Simulation summary

| compound | space group | system | theory | remark | result | lab value |
|---|---|---|---|---|---|---|
| B<sub>4</sub>N<sub>3</sub>P | Cm | +1.5% biaxial strain parallel to (001), zero out-of-plane strain | PBEsol | - | lowest optical phonon at the zone centre (negative if imaginary) 292.4 cm⁻¹; mean electronic relative permittivity 6.701; long-wavelength refractive index (mean over directions) 2.589 | - |
| ordered Ga<sub>0.2</sub>Al<sub>0.8</sub>Sb | Imm2 | - | PBEsol | - | lowest optical phonon at the zone centre (negative if imaginary) 48.39 cm⁻¹ | - |
| MoSSe | P-6m2 | -2.4% [1-100] uniaxial strain, lateral dimensions fixed | GFN1-xTB (tight binding) | doubtful: it relaxed to a cell whose proportions differ from the given one's by over 8% | lowest optical phonon at the zone centre (negative if imaginary) 19.87 cm⁻¹ | - |
| ScInN2 | R-3m | - | PET-MAD-S 1.6+D3(BJ) (machine-learned potential) | - | lowest optical phonon at the zone centre (negative if imaginary) 160.8 cm⁻¹ | - |
| TiNbCN | P-6m2 | - | PET-MAD-S 1.6 (machine-learned potential) | - | lowest optical phonon at the zone centre (negative if imaginary) 214.5 cm⁻¹ | - |
| Na<sub>5</sub>CoSO<sub>2</sub> | P4/mmm | (001) in-plane biaxial strain of -0.5% | MACE-MPA-0 (machine-learned potential) | - | lowest optical phonon at the zone centre (negative if imaginary) 76.87 cm⁻¹ | - |
| ordered AlP<sub>0.75</sub>As<sub>0.25</sub> | Amm2 | (001) in-plane biaxial strain of -2.4% | LDA | - | lowest optical phonon at the zone centre (negative if imaginary) 73.35 cm⁻¹ | - |
| ordered HgS<sub>0.5</sub>Se<sub>0.5</sub> | P3m1 | at the lattice parameters of Cd<sub>2</sub>SSe | PBEsol | - | lowest optical phonon at the zone centre (negative if imaginary) 17.95 cm⁻¹ | - |
| stannic sulfide | I-42d | - | PBEsol | - | lowest optical phonon at the zone centre (negative if imaginary) 63.43 cm⁻¹ | - |
| ordered In<sub>0.5</sub>Ga<sub>0.5</sub>S | - | ultrathin sheet | r2SCAN | - | lowest optical phonon at the zone centre (negative if imaginary) 56.67 cm⁻¹ | - |
| SmLa | R-3m | - | SevenNet-0 (machine-learned potential) | - | lowest optical phonon at the zone centre (negative if imaginary) 36.28 cm⁻¹ | - |
| ordered W<sub>0.5</sub>Mo<sub>0.5</sub> | Cmmm | (100) in-plane biaxial strain of -2% | EAM (force field) | - | lowest optical phonon at the zone centre (negative if imaginary) 157.2 cm⁻¹ | - |
| NbMo<sub>2</sub>N<sub>3</sub> | P-6m2 | - | PET-MAD-S 1.6 (machine-learned potential) | - | lowest optical phonon at the zone centre (negative if imaginary) 90.01 cm⁻¹ | - |
| full-Heusler FeCo<sub>2</sub>Ge | - | - | SevenNet-0 (machine-learned potential) | - | lowest optical phonon at the zone centre (negative if imaginary) 71.75 cm⁻¹ | - |
| MoReS<sub>4</sub> | - | ultrathin sheet, +0.8% equibiaxial in-plane strain | PBE | - | lowest optical phonon at the zone centre (negative if imaginary) 112.8 cm⁻¹ | - |
| ordered Si<sub>0.5</sub>Ge<sub>0.5</sub> | P2<sub>1</sub>/m | (001) in-plane biaxial strain of -2.4% | Tersoff (force field) | - | lowest optical phonon at the zone centre (negative if imaginary) 126.0 cm⁻¹ | - |
| w-boron nitride | P6<sub>3</sub>mc | - | PBEsol | - | lowest optical phonon at the zone centre (negative if imaginary) 468.5 cm⁻¹; mean electronic relative permittivity 4.635 | BN (F-43m): electronic permittivity 4.5 |
| ordered Ga<sub>0.75</sub>Al<sub>0.25</sub>N | P3m1 | - | MACE-MPA-0 (machine-learned potential) | - | lowest optical phonon at the zone centre (negative if imaginary) 103.2 cm⁻¹ | - |
| ReSSe | P-3m1 | - | vdW-DF-cx | - | lowest optical phonon at the zone centre (negative if imaginary) 25.34 cm⁻¹ | - |
| CoPt<sub>2</sub>Si<sub>6</sub> | P-3m1 | - | MACE-MPA-0 (machine-learned potential) | - | lowest optical phonon at the zone centre (negative if imaginary) 20.48 cm⁻¹ | - |
| Sr<sub>2</sub>H<sub>2</sub>ClBr | P4mm | [110], [001] shear strain component = +4.5% | SevenNet-l3i5 (machine-learned potential) | - | lowest optical phonon at the zone centre (negative if imaginary) 76.75 cm⁻¹ | - |
| scandium orthotantalate | Cmc2<sub>1</sub> | - | SevenNet-0 (machine-learned potential) | - | lowest optical phonon at the zone centre (negative if imaginary) 69.34 cm⁻¹ | - |
| Re<sub>2</sub>ZnAl | P4/mmm | - | SevenNet-l3i5 (machine-learned potential) | - | lowest optical phonon at the zone centre (negative if imaginary) 53.58 cm⁻¹ | - |
| SnAl<sub>7</sub> | P4/mmm | - | r2SCAN | - | lowest optical phonon at the zone centre (negative if imaginary) 94.01 cm⁻¹ | - |